Simulation summary

MACE-MPA-0 (machine-learned potential) gives Ca3ZrCAs2 (P-6m2) a mean atomic volume of 25.5 Å3/atom.
DFT (PBEsol) gives Au3CuNi2Sn2 (Amm2) a largest Sn–ligand distance in the first coordination shell of 2.912 Å.
revPBE gives ScGa2AlN4 (Pm) a calculated E_g of 2.73 eV.
HSE06@PBE gives a two-dimensional crystal of magnesium indium selenide (MgIn2Se4) a calculated E_g of 1.66 eV.
PBE+D3(BJ) gives InGa3Se2S2 (P3m1) ([1-100] axis strained uniaxially by -3%) a lowest ω_opt(Γ) (< 0 if imaginary) of 17.99 1/cm.
In experiments on NaCl (Fm-3m) at ambient pressure, the volume is 22.43 Å³/atom (diffraction). SCAN gives sodium chloride (NaCl) (pressurized to 3 GPa) a mean atomic volume of 20.0 Å3/atom.
DFT (PBEsol) gives In2GaAl3P6 (Cm) (+2% uniaxial strain along [010]) an a-axis length of 20.42 Å, a cell parameter along the b axis of 4.038 Å, a lattice parameter c of 6.814 Å, a calculated density of 3.538 g/cm3, an average distance from each atom to its closest neighbor of 2.391 Å and a minimum first-shell distance around Ga of 2.337 Å.
DFT-LDA gives Ba2PbBi2 (Cmc2_1) (remark: doubtful: the gap is so narrow that the bands may be crossed or inverted) a calculated minimum direct band gap of 0.283 eV.
PBE+U gives CsZnNiF6 (Imma) a formation energy of -2.47 eV/atom.
PET-OMAD-S (machine-learned potential) predicts that Ru5NiGe3Si3 (Imm2) (+0.8% uniaxial strain along [010]) has an energy relative to the unstrained structure of 0.547 meV atom⁻¹ and a uniaxial stress (tension positive) of 1.650 GPa.
HSE06 hybrid DFT gives Sr2TiFeO6 (Fm-3m) (remark: doubtful: the run may have ended in a false, metastable or unconverged electronic or spin state) a magnetic moment of 0.20 μB/atom.
HSEsol gives HfZrS4 (P-3m1) (under biaxial strain of +1.6% in the (0001) plane, other dimensions fixed) a calculated E_g of 1.55 eV.
DFT (PBE) predicts that a sheet of HfTiSe4 (remark: doubtful) has a D(E) averaged from about 0.2 eV below to about 0.2 eV above E_F of 0.144 states/eV per atom.
As measured, Cd0.25Zn0.75S (alloy, P63mc) has a band gap of 3.2 eV (film, optical absorption). DFT (PBE) gives CdZn3S4 (P3m1) ((10-10)-plane biaxial strain: +1.5%) a calculated E_g of 1.37 eV.
DFT (PBE) gives a sheet of NbO2 a WF of 7.03 eV.
DFT (PBEsol) predicts that Hf3ZrMo8 (R3m) ((0001)-plane biaxial strain: +0.8%) has an a-axis length of 5.350 Å, a lattice parameter c of 25.78 Å, a calculated density of 10.87 g/cm3, an average distance from each atom to its closest neighbor of 2.793 Å, a minimum first-shell distance around Hf of 3.086 Å and a largest Hf–ligand distance in the first coordination shell of 3.270 Å.